Computed values

formula; space group; theory; result; experimental value
MgHfO₃; R3c, #161; r²SCAN; "r2SCAN-BTE phonon thermal conductivity at room temperature, maximised over all directions 13.54 W m-1 K-1; r2SCAN lattice thermal conductivity to linear CTE ratio κL/α at room temperature 1.64 MW/m"; -
NaSbO₃; Cmcm, #63; r²SCAN; V/N 11.8 Å³/atom; NaSbO3 (R-3): volume = 12.92 Å³/atom (diffraction)
cinnabar-type HgSe; -; a model fitted to full electron-phonon transport (PBEsol, on bands fitted to HSE06's, with spin-orbit coupling); p-type PF_max (averaged over directions, model fitted to full electron-phonon matrix elements) 14 μW/(cm K²); -
Co₄Mn₅O₁₀; Cc, #9; r2SCAN+U; "maximum magnetic moment on an individual atom 4.04 μ_B; Js 0.10 T; energy advantage of parallel spin alignment over the best alternative arrangement -82 meV per magnetic atom"; -